r2SCAN+SOC gives ZnCu2CdSc4 in R-3m a formation energy from the elements of -0.3 eV per atom.
GW (G0W0 from r2SCAN) gives K2TeBrCl5 in I4mm a calculated band-gap energy of 4.0 eV.
r2SCAN+D3(BJ) predicts that BiS2 in C2/m (on the lattice of SbS2) has a calculated direct band gap of 0.562 eV.
HSE06 hybrid DFT predicts that HfLa2SrO6 in R-3 has an elastic tensor component C33 of 153.8 GPa, an elastic tensor component C44 of 46.20 GPa, a polycrystalline Poisson's ratio ν (Hill average) of 0.268, a vL (polycrystal) of 5.105 km s⁻¹, a transverse wave speed cT in a polycrystalline solid of 2.876 km s⁻¹ and a Debye temperature from elastic wave velocities of 379.4 K.
HSE06 hybrid DFT predicts that CuNi2Pd4Co in P4mm has a magnetization M of 0.7 Bohr magnetons per atom.
vdW-DF-cx gives SiF4 in C2/c a conduction-band effective mass of 0.69 m_e.
PET-OMAD-S (machine-learned potential) predicts that PdZrSc2 in P4/mmm (under biaxial strain of -1% in the (001) plane) has an average volume per atom of 20 Å^3/atom.
HISS gives Pb4H6Cl10Si4 in P-1 (at 4.5 GPa) a calculated direct band gap of 2.539 eV.
HSE06 hybrid DFT gives Co2CuAl3 in P4/mmm (+0.75% biaxial strain in the (100) plane) a DOS within ~0.2 eV of EF of 0.255 states/eV per atom, an elastic strain energy of 1.011 meV/atom and a direction-averaged in-plane stress σip (positive for tension) of 2.082 GPa.
mBEEF predicts that Ru4RhHf5 in P4/mmm (under biaxial strain of -2% in the (001) plane) (remark: doubtful) has a DOS within ~0.2 eV of EF of 0.438 states/eV per atom.
As measured, RbF (Fm-3m) has a = 5.63 Å (NaCl structure, x-ray diffraction) and a density of 3.844 g/cm³ (NaCl structure, 298 K, X-ray density, X-ray diffraction). DFT (PBEsol) predicts that rocksalt RbF in Fm-3m has a unit-cell edge length a of 5.607 Å, a theoretical density of 3.937 g/cm³, an average nearest-neighbour interatomic distance of 2.803 Å, a shortest F–neighbor distance in the first coordination shell of 2.803 Å and a longest center-to-vertex distance in the F coordination polyhedron of 2.803 Å.
Measurements on unstrained MnGaGe (Cu2Sb type, P4/nmm) find an ordered moment of 1.66 μB (for Mn, M(I) site). DFT (PBEsol) predicts that MnGaGe in P4/nmm (-2% biaxial strain in the (001) plane) has a DOS within ~0.2 eV of EF of 0.558 states/eV per atom, a spin polarization near the Fermi level of -52.26 %, a highest spin magnetic moment among all atomic sites of 1.736 μ_B and a direction-averaged in-plane stress σip (positive for tension) of -6.000 GPa.
Stillinger-Weber (force field) gives Hg3Zn5S6Te2 in P3m1 an average volume per atom of 24 Å^3/atom.
DFT (PBEsol) gives Al8Ni2PtIrAg4 in Fmm2 an average volume per atom of 15 Å^3/atom.
MN12-SX gives MgGeF6 in P-31c an optical absorption threshold at 10 per micron of 9.165 eV, a reflectance (589 nm) of 2.541 %, a refractive index at a wavelength of 589 nm of 1.379, an optical extinction coefficient at a wavelength of 589 nm of 0.000, a refractive index at a wavelength of 193 nm of 1.440 and an optical extinction coefficient at a wavelength of 193 nm of 0.000.
HSE06 hybrid DFT gives Al2AgS4 in P-42m (under biaxial strain of +1.5% in the (001) plane) an average volume per atom of 23 Å^3/atom.
r2SCAN meta-GGA gives PbCdSeTe in P4/nmm an average volume per atom of 30 Å^3/atom.
r2SCAN meta-GGA predicts that Cu2Fe in P2_1/m (under +1.5% shear between [100] and [010]) (remark: not the ground state) has a magnetization M of 0.0 Bohr magnetons per atom.
MACE-MPA-0 (machine-learned potential) predicts that In5PAs4 in Imm2 has a lowest q = 0 optical phonon frequency ν_opt (minus sign if imaginary) of 42.85 cm^-1.
DFT-LDA predicts that WAs2 in C2/m has a calculated band-gap energy of 0.0 eV.
Measurements on VN (Fm-3m) find a volume of 8.82 Å³/atom (293 K, diffraction). PET-OMAD-S (machine-learned potential) gives VN in I41md an average volume per atom of 8 Å^3/atom.
DFT (PBEsol) predicts that InHgPdPt in Pmmm (pressurized to 16 GPa) has a DOS within ~0.2 eV of EF of 0.417 states/eV per atom and a mean Fermi speed of 6.748 10⁵ m/s.
DFT-LDA gives Al2PN in Amm2 (remark: doubtful: it relaxed to a cell whose proportions differ from the given one's by over 8%) a DOS within ~0.2 eV of EF of 0.037 states/eV per atom.
SevenNet-l3i5 (machine-learned potential) gives In6AlAs6Bi in R3m an elastic tensor component C44 of 17.11 GPa, a polycrystalline Poisson's ratio ν (Hill average) of 0.324, a vL (polycrystal) of 3.652 km s⁻¹, a transverse wave speed cT in a polycrystalline solid of 1.863 km s⁻¹ and a Debye temperature from elastic wave velocities of 199.5 K.
r2SCAN meta-GGA predicts that GaB4As3P2 in R3m has an average volume per atom of 14 Å^3/atom.
r2SCAN meta-GGA gives VZr8 in I4/mmm (under biaxial strain of -3% in the (001) plane) a DOS within ~0.2 eV of EF of 1.710 states/eV per atom and a direction-averaged in-plane stress σip (positive for tension) of -0.452 GPa.
MN15-L predicts that A15 Nb3Si (+0.8% [001] uniaxial strain) has a DOS within ~0.2 eV of EF of 1.260 states/eV per atom.
MS1 predicts that Au2AgIn in I4/mmm has an average volume per atom of 18 Å^3/atom.
PBEsol+DMFT predicts that FeSi5 in I4/mcm has a maximum PM-phase persistent d-shell moment of 0.117 μ_B, a largest instantaneous d-shell magnetic moment of 1.606 μ_B and a quasiparticle mass renormalization of 1.097.
evGW0@PBEsol predicts that InSeCl7 in P1 has a calculated direct band gap of 5.538 eV.
vdW-DF3-opt2 gives ZrSc4O in C2/c a DOS within ~0.4 eV of EF of 1.180 states/eV per atom.
When unstrained In2Ge2O7 (C2/m) is measured, the band gap is 4.43 eV. HSE06 hybrid DFT gives monoclinic In2Ge2O7 (under biaxial strain of -1.2% in the (100) plane) a calculated band-gap energy of 4.0 eV.